Computed values

BaZnLa2O5 [Immm] by OFR2 -> V/N 15.4 Å3/atom; vs experimental value: BaZnLa2O5 (I4/mcm): volume = 15.38 Å³/atom (diffraction)
NaIrS2 [P-3m1] by r²SCAN -> V/N 17.9 Å3/atom
LiTi2C [Cm] by PET-OMat-S (machine-learned potential) -> V/N 15.3 Å3/atom
YLuZnIn [I-4m2] by HSE -> V/N 24.2 Å3/atom
wurtzite AlN [P63mc] by PET-OMat-S+D3(BJ) (machine-learned potential) -> V/N 10.4 Å3/atom; vs experimental value: volume = 10.43 Å³/atom (diffraction)
alpha-KrF2, at a pressure of 8 GPa by r2SCAN+D3(BJ) -> V/N 14.2 Å3/atom
WMoPt2 [P4/mmm] by SOGGA -> V/N 14.9 Å3/atom
Sc2YAl2N5 [R3m], biaxially strained by -1.5% in the (0001) plane by r²SCAN -> V/N 10.5 Å3/atom